Calculated properties

1. trigonal Hf$_5$N$_6$Ti [No. 164], Zr substitutional on Hf (Zr$_{Hf}$) (site 2 of 3), 1 in 20: PET-OMat-S (machine-learned potential) energy of substitution 0.02 eV
2. La2C2IBr [Cm], sheet, 1 layer: PBE+D3(BJ) heat of formation -1.14 eV per atom
3. MgAg2 [Fd-3m]: r2SCAN meta-GGA (remark: doubtful: it includes the strain energy of another functional's geometry) heat of formation -0.03 eV per atom
4. NiCuAl [P3m1], neutral Ni-on-Al antisite, 27-atom cell: r2SCAN meta-GGA average outward relaxation of the first-neighbor shell around the defect -0.026 Å, maximum atomic displacement in the host lattice 0.072 Å
5. tetragonal Hg$_2$MgSeTe$_2$ [No. 119], (100) facet, 9.2 Å film: PBEsol+D3(BJ) electron affinity χ 4.53 eV
6. wurtzite GaAs [P63mc], (10-10) surface, 13.8 Å film: optB88-vdW valence band maximum below the vacuum level 4.99 eV [expt.: GaAs (F-43m): ionisation energy 5.56 eV]
7. MoSi2-type AlAu$_2$, (001) facet, 13.1 Å film: DFT (PBEsol) vacuum work function 4.92 eV
8. alpha-NaVO3 [C2/c], (001) surface, 8.3 Å film: DFT (PBEsol) calculated VBM–CBM gap 2.98 eV [expt.: bulk NaVO3 (C2/c): band gap 3.1 eV (powder, 295 K, diffuse reflectance)]